- cubic silver hexafluoroantimonate(V) (space group Fm3̄m): DFT-r2SCAN cell volume per atom 19.9 Å3/atom; vs measured: AgSbF6 (Ia-3): volume 14.70 Å³/atom (diffraction)
- Sr3CoC3P3 (space group P63/m): r²SCAN+rVV10 m_e* 0.57 mₑ
- K2PdS2 (space group Immm), (100) surface, 7.2 Å film: DFT-r2SCAN VBM depth below vacuum 3.06 eV
- VNi3 (space group Pmmn), (100) surface, 8.1 Å film: HSE12 calculated band-gap energy 0.00 eV